Simulation summary

We ran HSEsol on caesium antimony bromide [P-3m1] and found that its magnetization M is 0.0 μ_B/atom.
In experiments on SiO2 (P3121), the volume is 12.62 Å³/atom (diffraction). When SiO2 [Ia-3d] is calculated with r²SCAN0, the atomic volume is 17 Å3/atom.
We ran r2SCAN on Na3 O4 Ru1 [P2/c] and found that its atomic volume is 12 Å3/atom.
When Mo2 Os5 Th3 [P-1] is calculated with r2SCAN, the density is 15.95 g/cm^3, the signed distance to the hull of all other phases (positive above) is 76 meV/atom, the cohesive energy E_c is 7.11 eV atom⁻¹ and the DOS at E_F is 0.72 per eV per atom.